Computed values

[PET-OMat-S (machine-learned potential)] Pd2Tl3 in P-3m1 (remark: without LO-TO splitting): maximum zone-center phonon frequency (no LO-TO splitting) = 133 1/cm
[DD-PBE0] FrLi3S2 in P-3m1, -2% biaxial strain in the (10-10) plane: computed band gap = 4.85 eV
[PBEsol] Au3Cu in Pm-3m, +2% biaxial strain in the (110) plane: ΔE vs. the undeformed cell = 6.784 meV atom⁻¹, average in-plane stress (σxx + σyy)/2 (tensile > 0) = 3.984 GPa
[r2SCAN] LaHg₃Al in #107, (001) plane strained biaxially by +0.5%: mean density of states in a window of roughly ±0.2 eV centred on EF = 0.399 states/eV per atom, ΔE vs. the undeformed cell = 0.370 meV atom⁻¹, average in-plane stress (σxx + σyy)/2 (tensile > 0) = 0.456 GPa
[HSE06] ZrIn₂Ga in #139, at 1 GPa (remark: without LO-TO splitting): maximum zone-center phonon frequency (no LO-TO splitting) = 197 1/cm
[HISS] Ba₂H₃I in #164: computed band gap = 3.51 eV
[r2SCAN] Cd₃Zn₂Se₂S₂Te in #44: directional harmonic mean hole mass ⟨1/mh*⟩⁻¹ = 0.551 m_0, max. Γ phonon freq. (computed cell) = 310.7 1/cm, energy relative to the composition-weighted average of Cd₃Zn₂Se₄Te and Cd₃Zn₂S₄Te in their Imm2 forms = -1.705 meV atom⁻¹
[r2SCAN] Al2WO6 in P-31m, at 10 GPa (remark: without LO-TO splitting): maximum zone-center phonon frequency (no LO-TO splitting) = 919 1/cm
[r2SCAN] WAg₂Cu in #139: basal-plane ρλ = 12.17 10⁻¹⁶ Ω m², ρλ product along [001] = 14.89 10⁻¹⁶ Ω m²
[rVV10] beta-PbO in Pbcm, +1% biaxial strain in the (100) plane: volume per atom = 20.2 Å³/atom; vs experiment: unstrained PbO (Pbcm): volume 19.08 Å³/atom (diffraction)
[r2SCAN] La₂CuPtAu₂Ge₄ in #21: volume per atom = 19.9 Å³/atom
[PBEsol] Bi₂CrInO₆ in #146 (remark: without LO-TO splitting): maximum zone-center phonon frequency (no LO-TO splitting) = 625 1/cm
[PBEsol] NaAlS2 in R-3m (remark: without LO-TO splitting): maximum zone-center phonon frequency (no LO-TO splitting) = 438 1/cm
[MS2] CsNbO₃ in #99: computed min. direct gap = 2.795 eV
[r2SCAN+SOC] Hf₄PbGe in #97: mean density of states in a window of roughly ±0.2 eV centred on EF = 0.367 states/eV per atom
[PBEsol] HgInBr in #216 (remark: doubtful: the gap is so narrow that the bands may be inverted): directional harmonic mean hole mass ⟨1/mh*⟩⁻¹ = 0.151 m_0
[PBEsol] Pb₅SnS₂Te₄ in #6: volume per atom = 30.3 Å³/atom
[HSE06] Mg5S4Te in I-4m2, +0.75% biaxial strain in the (001) plane: computed min. direct gap = 2.885 eV, ΔE vs. the undeformed cell = 0.376 meV atom⁻¹, average in-plane stress (σxx + σyy)/2 (tensile > 0) = 0.332 GPa
[optB88-vdW] W₃Pt in #10: mean density of states in a window of roughly ±0.4 eV centred on EF = 0.757 states/eV per atom
[r2SCAN] CaBa₄Se₃S₂ in #8: directional harmonic mean hole mass ⟨1/mh*⟩⁻¹ = 0.564 m_0
[PET-MAD-S 1.6 (machine-learned potential)] La₂PdSi₃ in #25, (001) plane strained biaxially by +1%: ΔE vs. the undeformed cell = 1.574 meV atom⁻¹, average in-plane stress (σxx + σyy)/2 (tensile > 0) = 1.127 GPa
[HSE06] full-Heusler YPd₂Sn, at 2.5 GPa: lowest zone-centre optic mode frequency (negative when imaginary) = 63.22 1/cm
[PET-MAD-S 1.6 (machine-learned potential)] Tl₂ZnF₄ in #139: formation energy per atom = -2.25 eV/atom
[r2SCAN] AgLa₂Y in #99, with the lattice vectors of MgLa₂Y: mean density of states in a window of roughly ±0.2 eV centred on EF = 1.390 states/eV per atom, average Fermi velocity = 2.781 10⁵ m/s, unscreened plasma energy averaged over polarisation directions = 3.663 eV, bare in-plane plasma frequency ωp,ab = 3.893 eV, ħω_p,c = 3.151 eV, ⟨ρλ⟩ (orientational average) = 13.25 10⁻¹⁶ Ω m²
[HSE06] ScRh₂Ni in #123, with the lattice vectors of ScRh₂Pt: mean density of states in a window of roughly ±0.2 eV centred on EF = 0.543 states/eV per atom, spin polarization ratio near the Fermi energy = -31.29 %, highest spin moment of any atom = 1.067 Bohr magnetons
[r2SCAN+SOC] WVC₂ in #166: volume per atom = 9.7 Å³/atom
[PBEsol] CoIn₂ in #140: ρλ product along [001] = 17.75 10⁻¹⁶ Ω m², Poisson's ratio (Hill) = 0.159, polycrystalline P-wave velocity = 3.632 km/s, polycrystalline transverse sound velocity = 2.314 km/s, ΘD (elastic) = 287.6 K
[HSE06] Cd₃BeSeTe₃ in #25: lowest zone-centre optic mode frequency (negative when imaginary) = 39.81 1/cm
[optB88-vdW] Lu₄CNO₂ in #139 (remark: doubtful: it includes the strain energy of another functional's geometry): formation energy per atom = -2.33 eV/atom
[HSE06] SbInO₃ in #161 (remark: doubtful: this method may have relaxed the cell to another structure than the given one): volume per atom = 15.9 Å³/atom
[r2SCAN+SOC] Nb₃Ge₅As in #5: formation energy per atom = -0.33 eV/atom
[HSE06+BSE] PbLa2SnO6 in R3: index of refraction n at a wavelength of 589 nm accounting for electron-hole attraction = 2.348